Calculations on InScSe3 (P2_1/m) with HSE06 yield a calculated band gap of 2.1 eV.
Calculations on BaHfSbP (Cm) with LDA yield a calculated band gap of 0.0 eV.
Calculations on Ag2S4SiSr (I222) with HSE06 yield a calculated band gap of 1.7 eV. Measurements on Ag2S4SiSr (tetragonal Ag2BaGeS4 type, I-42m) find a band gap of 2.08 eV (powder, diffuse reflectance).
Calculations on Ag2InGaTe4 (I-4) (at 8 GPa) with HSE06 yield a calculated band gap of 1.5 eV. Experiment gives AgGa0.5In0.5Te2 (alloy, I-42d) a band gap of 1.12 eV (film, 295 K, optical absorption edge).
With HSE06, we obtain for AgSO4 (P-1) (-3% biaxial strain in the (010) plane) (remark: doubtful) a calculated band gap of 1.3 eV.
Calculations on 4Hb-tantalum disulphide (P6_3/mmc) (-2.25% biaxial strain parallel to (11-20)) with HSE06+D3(BJ) yield a calculated band gap of 0.0 eV.
With LDA, we obtain for CuPN2 (I-42d) (+2.4% uniaxial strain along [001], other dimensions held) a calculated band gap of 1.9 eV.
With evGW@r2SCAN, we obtain for CaO3Pd (Cmcm) a calculated band gap of 2.7 eV.
Calculations on In7P3Bi2Sb2 (R3m) with rev-vdW-DF2 yield a calculated band gap of 0.0 eV.
Calculations on RbLiGa2S4 (I-4) with rev-vdW-DF2 yield a calculated band gap of 2.3 eV.
Calculations on Mo2Ta2W3 (R-3m) with optB88-vdW yield a calculated band gap of 0.0 eV.
Calculations on AsBSi2 (I-42d) (4.5 GPa) with HSE06 yield a calculated band gap of 0.5 eV.